First-principles data

| Compound | Symmetry | Case | measured | Method | Remark | Result |
|---|---|---|---|---|---|---|
| Cd₃HgTe₄ | Pmm2 | - | - | r2SCAN | - | relative energy vs. I4̄2m ordering -0.430 meV/atom |
| C₂H₆IP | Pbca | - | - | r2SCAN+D3(BJ)-ATM | - | V/N 14 Å³ per atom |
| Mn₄NiTa₅ | P4/mmm | - | - | r2SCAN-L | - | electronic density of states near the Fermi level (within about 0.2 eV) 0.592 states/eV per atom |
| Ba₃CdO₄ | Cmmm | on the lattice of Ba3SrO4 | - | HSE06 | - | average distance from each atom to its closest neighbor 2.659 Å; mean Cd-site bond distance (CN = 6) 2.652 Å |
| 2H-CuO₂Sc | - | +1.5% uniaxial strain along [0001] | unstrained CuO2Sc (P63/mmc): volume = 12.78 Å³/atom (200 K, diffraction) | rigid-ion Morse (force field) | - | V/N 13 Å³ per atom |
| Ca₂Sb₂Zn | C2/m | - | - | r2SCAN+SOC | - | ΔHf -0.8 eV/atom |
| Fr2AsOF5 | I4mm | at 1.5 GPa | - | B3LYP | - | calculated Eg^dir 5.487 eV |
| C₁₂H₁₂Br₂Cl₂CuN₂ | P1̄ | +3% biaxial strain in the (001) plane | - | r2SCAN+D3(BJ) | - | largest atomic spin magnetic moment 0.542 Bohr magnetons |
| C5H12Cl2N2Pd | P212121 | at 4.5 GPa | - | r2SCAN | - | calculated VBM–CBM gap 2.4 eV |
| Nb2Se5 | Pmmn | - | - | r2SCAN+D3(BJ) | - | density ρ 4.324 g/cc; average distance from each atom to its closest neighbor 2.383 Å; unit-cell parameter a 4.712 Å; length of lattice vector b 15.23 Å; lattice constant c 6.216 Å; mean Nb-site bond distance (CN = 5) 2.515 Å |
| CoIrSc₆ | I4/mmm | - | - | PBEsol | - | ΔHf -0.3 eV/atom |
| Ni₅Ta | P4/mmm | - | - | SevenNet-l3i5 (machine-learned potential) | without LO-TO splitting | highest-frequency Γ mode without LO–TO splitting 238 cm⁻¹ |
| Cd₂PtSr | Cmcm | - | - | r2SCAN | - | ΔHf -0.6 eV/atom |
| Ca2Au4GaGe3 | P-4m2 | +1% uniaxial strain along [001] | - | PBEsol | - | calculated VBM–CBM gap 0.0 eV |
| V5Ge3 | P63/mcm | -2% uniaxial strain along [1-100] | - | PET-OMat-S (machine-learned potential) | - | strain energy per atom 2.157 meV/atom; uniaxial stress (tension positive) -2.501 GPa |
| CrPV | P6̄2m | - | - | MACE-MPA-0 (machine-learned potential) | - | ΔHf -0.7 eV/atom |